hybrid DFT (HSE06) gives Cs2CaH4 (space group No. 139) a theoretical energy band gap of 4.05 eV.

DFT (r2SCAN) gives NiGe2Te2Se2 (space group No. 166) a theoretical energy band gap of 0.00 eV.

r2SCAN+rVV10 predicts that zinc-blende ZnPo has a theoretical energy band gap of 0.17 eV.

r2SCAN+D4 predicts that ThTeF2 (space group No. 59) has a theoretical energy band gap of 1.65 eV.

DFT (r2SCAN) gives cristobalite-type BAsO4 (space group I-4) a theoretical energy band gap of 5.40 eV.

HSE06+D3 predicts that SnS2 (space group No. 227) has a theoretical energy band gap of 2.02 eV. In experiments on SnS2 (P-3m1), the band gap is 2.31 eV.

DFT (r2SCAN) gives HfGe2 (space group No. 63) a theoretical energy band gap of 0.00 eV. Experiment gives it a band gap of 0 eV (a metal, no gap).

DFT (r2SCAN) gives Cu8Sn2Se2S7 (space group No. 1) a theoretical energy band gap of 0.00 eV.

DFT (r2SCAN) gives BaPbHf2O6 (space group No. 146) a theoretical energy band gap of 4.23 eV.

hybrid DFT (HSE06) predicts that MgPoO3 (space group No. 62) has a theoretical energy band gap of 4.22 eV.

hybrid DFT (HSE06) gives CoTh2N3 (space group No. 71) a theoretical energy band gap of 0.00 eV.

hybrid DFT (HSE06) gives KVO3 (space group Pbcm) a theoretical energy band gap of 4.65 eV. As measured, KVO3 (Pbcm) has a band gap of 3.1 eV (powder, 295 K, diffuse reflectance).

r2SCAN+rVV10 gives Li2HfPtSb2 (space group No. 115) a theoretical energy band gap of 0.00 eV.

hybrid DFT (HSE06) gives Ca2(BF4)F3 (space group No. 12) a theoretical energy band gap of 9.26 eV.

hybrid DFT (HSE06) predicts that Na2PbCl6 (space group No. 148) has a theoretical energy band gap of 2.91 eV.

DFT (r2SCAN) predicts that BaAgAs (space group No. 194) has a theoretical energy band gap of 0.34 eV.

hybrid DFT (HSE06) gives Lu2PoO2 (space group No. 139) a theoretical energy band gap of 0.81 eV.

DFT (r2SCAN) gives Gd3Ni (space group No. 63) a theoretical energy band gap of 0.00 eV.

r2SCAN+rVV10 gives CdBeSiSe4 (space group I-4) a theoretical energy band gap of 2.03 eV.

DFT (r2SCAN) predicts that Rb2CaZnH6 (space group No. 225) has a theoretical energy band gap of 2.70 eV.

DFT (r2SCAN) predicts that Ca2OsH6 (space group No. 225) has a theoretical energy band gap of 3.10 eV.

hybrid DFT (HSE06) gives Cu2Al2SeS3 (space group No. 6) a theoretical energy band gap of 2.40 eV.

evGW0 predicts that ilmenite-type NaNbO3 (space group No. 148) has a theoretical energy band gap of 6.66 eV. In experiments on NaNbO3 (Pbcm), the optical gap is 3.5 eV (at an unstated temperature, by electron energy-loss spectroscopy, on a polycrystal).

DD-RSH-CAM with spin-orbit coupling gives rhombohedral CsGeCl3 (space group R3m) a theoretical energy band gap of 3.18 eV.